antiperovskite La3PbC
functional: r2SCAN
ΔHf: -0.58 eV per atom

FeRuI6 (P-31m)
functional: r2SCAN+U
D_calc: 5.04 g/cc
decomposition energy ΔEd (compound minus competing phases): 58 meV atom⁻¹

O2 Zr1 (Pmma)
functional: PBE
ΔHf: -3.28 eV per atom
observed: O2 Zr1 (phase not stated): formation enthalpy = -1080 kJ/mol, or -3.731 eV/atom (298 K)

Tl2IBr (R-3m)
functional: DD-RSH-CAM with spin-orbit coupling
calculated band gap: 2.80 eV

F2 Pb1 (P4/nmm), compare: structure
functional: LDA
LDA equilibrium volume: 14.67 Å³ per atom
energy of formation ΔEf (DFT-LDA): -2.482 eV per atom
observed: F2 Pb1 (Fm-3m): volume = 18.02 Å³/atom (diffraction); F2 Pb1 (phase not stated): formation enthalpy = -159 kcal/mol (298 K)

Cu2 Si1 Zn1 (I4/mmm), no spin
functional: r2SCAN
ΔHf: 0.06 eV per atom

Tm2MgO4 (Fd-3m)
functional: r2SCAN
D_calc: 7.41 g/cc
decomposition energy ΔEd (compound minus competing phases): 154 meV atom⁻¹

Fe1 Na1 O8 W2 (P2/c)
functional: r2SCAN+U
calculated lowest direct bandgap: 2.77 eV
observed: band gap = 2.3 eV (powder, optical)

Au1 Rb5 Sn4 (P-1)
functional: r2SCAN
average volume per atom: 45.0 Å³ per atom

Bi2 K3 La1 (Ibam)
functional: HSE06
calculated lowest direct bandgap: 1.09 eV

Cu1 La2 O2 P1 (P63/mmc)
functional: PBE
ΔHf: -2.35 eV per atom

Nd1 Te2 Tl1 (R-3m)
functional: PBE
D_calc: 6.76 g/cc
decomposition energy ΔEd (compound minus competing phases): -46 meV atom⁻¹
observed: density = 6.9 g/cm³ (α-NaFeO2 type, X-ray density)

Cs1 Na1 Se5 Sn2 (C2)
functional: r2SCAN+rVV10
D_calc: 4.78 g/cc
cohesive energy of the solid: 3.29 eV per atom

Cr1 Hg1 O6 Pb2 (P21/m)
functional: r2SCAN
D_calc: 7.78 g/cc
decomposition energy ΔEd (compound minus competing phases): 36 meV atom⁻¹
cohesive energy of the solid: 4.06 eV per atom

Cu1 Tc1 Ti2 (Fm-3m)
functional: r2SCAN
D_calc: 7.36 g/cc
cohesive energy of the solid: 5.22 eV per atom
electronic density of states at the Fermi level N(EF): 0.98 per eV per atom

Co1 O4 Sr2 (I4/mmm)
functional: r2SCAN+rVV10
remark: the magnetic order is undecided
magnetic moment per atom: 0.29 μB per atom